crystal & symmetry & measured & functional & remark & result \\
\hline
GdY2Sc2ZrO12 & P1 & - & r²SCAN & the magnetic order is undecided & largest atomic magnetic moment 6.86 μ_B; magnetization 0.37 T; magnetic energy difference ΔE = E_other − EFM (lowest-energy other order) -1 meV per magnetic atom \\
infinite-layer barium cuprate & - & - & r²SCAN+U & - & largest atomic magnetic moment 0.52 μ_B; magnetization 0.00 T; magnetic energy difference ΔE = E_other − EFM (lowest-energy other order) -104.7 meV per magnetic atom \\
Li4CaGd4Mg3Si4O16F8 & P1 & - & r²SCAN & the magnetic order is undecided & largest atomic magnetic moment 6.87 μ_B; magnetization 0.00 T; magnetic energy difference ΔE = E_other − EFM (lowest-energy other order) 0.0 meV per magnetic atom \\
W₂SiO₆ & Pnma & - & r²SCAN+U & - & largest atomic magnetic moment 0.76 μ_B; magnetization 0.00 T; magnetic energy difference ΔE = E_other − EFM (lowest-energy other order) -125 meV per magnetic atom \\
gadolinium monoxide & P3̄m1 & - & r²SCAN+rVV10 & the magnetic order is undecided & largest atomic magnetic moment 7.55 μ_B; magnetization 0.00 T; absolute value of the spin polarization at EF 0.00 %; magnetic energy difference ΔE = E_other − EFM (lowest-energy other order) -3 meV per magnetic atom \\
B20 manganese monosilicide & - & ordered moment 0.4 μB (cubic B20, for Mn, 0 K), saturation magnetisation 0.188 T (field-induced saturation, low temperature) & r²SCAN & - & largest atomic magnetic moment 2.19 μ_B; magnetization 1.00 T; absolute value of the spin polarization at EF 67 %; magnetic energy difference ΔE = E_other − EFM (lowest-energy other order) 59 meV per magnetic atom \\
Tc₃Co & Pmmn & - & r²SCAN & - & largest atomic magnetic moment 1.05 μ_B; magnetization 0.00 T; absolute value of the spin polarization at EF 0.00 %; magnetic energy difference ΔE = E_other − EFM (lowest-energy other order) -7 meV per magnetic atom \\
Ni₂IrPt₂ & P6₃/mmc & - & r²SCAN & the magnetic order is undecided & largest atomic magnetic moment 0.93 μ_B; magnetization 0.00 T; absolute value of the spin polarization at EF 0.00 %; magnetic energy difference ΔE = E_other − EFM (lowest-energy other order) -19 meV per magnetic atom \\